At the DFT (PBEsol) level, AlLiLu4Se8 (space group F-43m) shows a formation energy of -1.54 eV per atom. According to r²SCAN+D3(BJ), AsAu3S3 (space group R3c) has a theoretical smallest direct gap of 1.756 eV. According to DFT (PBEsol), O5SnW (space group Pm) (ε_biax = -0.75% in the (001) plane) has a longest distance from Sn to its first shell of neighbours of 2.174 Å and a strain normal to the (001) plane of 0.189 %. At the PET-OMat-S (machine-learned potential) level, KCoO4 (space group I41/a) shows a volume of 16.7 Å³ per atom. At the PET-OMAD-S (machine-learned potential) level, Co2FP (space group R-3m) shows a volume of 10.0 Å³ per atom. According to DFT (PBE), Ge4ScSn3 (space group Pm-3m) (remark: without LO-TO splitting) has a highest zone-center phonon frequency of 201 cm⁻¹. At the GFN1-xTB (tight binding) level, As4Ga3In (space group Amm2) (remark: without LO-TO splitting) shows a highest zone-center phonon frequency of 235 cm⁻¹. According to PBE+U, Bi3O14Tb3V2 (space group R-3m) has a formation energy of -2.46 eV per atom. At the PBE+U level, CrLiO4P (space group Pnma) shows a lattice constant a of 10.25 Å, a lattice constant b of 6.342 Å and a lattice constant c of 4.776 Å. According to DFT (PBE), GeSi (space group Pmma) (ε_biax = +2.4% in the (100) plane, all other strains zero) has a lowest optical phonon at the zone centre (negative if imaginary) of 104.1 cm⁻¹. According to PET-OMat-S (machine-learned potential), Ba2LaO9Ti3 (space group P-3m1) has a volume of 12.9 Å³ per atom. At the DFT (PBE) level, GdGa2AlO6 (space group Cm) shows a density of 5.755 g/cm³, a mean distance to the nearest neighbour of 1.918 Å, a lattice constant a of 12.60 Å, a lattice constant b of 3.221 Å, a lattice constant c of 6.084 Å and a β of the conventional cell of 101.2 °. At the SevenNet-0 (machine-learned potential) level, Ni6Si2Y3 (space group Im-3m) (uniaxial [111] strain of -1.2%) shows a volume of 15.3 Å³ per atom. At the PET-OMat-S (machine-learned potential) level, NiPtRh2 (space group P3m1) shows a shear modulus (Hill average) of 82.66 GPa, a Young's modulus (Hill average) of 221.1 GPa, an elastic constant C11 of 374.9 GPa, an elastic constant C12 of 160.7 GPa, an elastic constant C13 of 153.8 GPa and an elastic constant C33 of 354.9 GPa. At the HSE06@PBE level, As2Be2Ca (space group P-3m1) (uniaxial [0001] strain of -1%) shows a theoretical band gap of 1.35 eV. At the PBE+U level, Cs3F12RbV2 (space group P-4m2) shows a volume of 21.0 Å³ per atom. According to DFT-LDA, MnZn3SeTe3 (space group Amm2) has a hole mass (harmonic mean over directions) of 0.194 m_e and a largest spin moment on one atom of 4.130 μB. At the vdW-DF-cx level, GeMgO2 (space group P4/nmm) shows a formation energy of -1.79 eV per atom. At the PET-OMat-S+D3(BJ) (machine-learned potential) level, InN8Sc7 (space group P2/m) shows a bulk modulus of 201 GPa. Experiment gives unstrained SiC (3C (zinc blende), F-43m) a highest zone-centre phonon of 797.5 cm⁻¹ (292 K, FTIR reflectance). According to DFT (PBEsol), 3C-SiC (space group F-43m) (+3% biaxial strain in the (111) plane) (remark: without LO-TO splitting) has a highest zone-center phonon frequency of 774 cm⁻¹. According to PBE+U, EuRh6Si4 (space group P-6m2) has a largest spin moment on one atom of 6.670 μB. According to r2SCAN meta-GGA, GeO8Si2Sn (space group P-1) has a formation energy of -2.32 eV per atom. At the r2SCAN meta-GGA level, CN2SeSr6 (space group P4/mmm) shows a mean electron effective mass of 0.10 electron masses. According to DFT (PBEsol), an atomically thin sheet of F2Na has a density of states within about 0.4 eV of the Fermi level of 0.207 states/eV per atom. At the DFT (PBEsol) level, BrCl5CsGa2Rb (space group Imm2) shows a formation energy of -1.45 eV per atom. According to DFT-LDA, Ba2BiO6Ta (space group P4/mmm) has a density of states within about 0.2 eV of the Fermi level of 0.108 states/eV per atom. According to PBE+D3(BJ), CdHgI4 (space group P-4m2) (ε_biax = -0.75% in the (001) plane) has a lattice constant a of 4.367 Å, a lattice constant c of 12.60 Å, a density of 5.669 g/cm³, a mean distance to the nearest neighbour of 2.824 Å, a shortest distance from Hg to its first shell of neighbours of 2.833 Å and a longest distance from Hg to its first shell of neighbours of 2.833 Å. At the DFT (PBE) level, Ag3CoCu2In6 (space group P2/m) shows a density of states within about 0.4 eV of the Fermi level of 0.435 states/eV per atom. At the DFT-LDA level, Al2O2Se (space group I4/mmm) (remark: doubtful: the cell is unstable against strain in DFT) shows an elastic constant C11 of 248.3 GPa, an elastic constant C12 of 165.8 GPa, an elastic constant C13 of 40.62 GPa, an elastic constant C33 of 200.0 GPa and an elastic constant C44 of -33.20 GPa. At the DFT-LDA level, InO6ScZn3 (space group R3m) shows a theoretical band gap of 1.07 eV. At the PBE+D3(BJ) level, HfTe2 (space group P-3m1) (uniaxial [1-100] strain of -4.5%) shows a lowest optical phonon at the zone centre (negative if imaginary) of 102.8 cm⁻¹. As measured, HfN (cubic, Fm-3m) has a density of 13.9 g/cm³. At the DFT (PBEsol) level, HfN (space group P-6m2) shows a density of 13.73 g/cm³, a mean distance to the nearest neighbour of 2.277 Å, a lattice constant a of 3.058 Å, a lattice constant c of 2.874 Å and a shortest distance from Hf to another atom of 2.277 Å.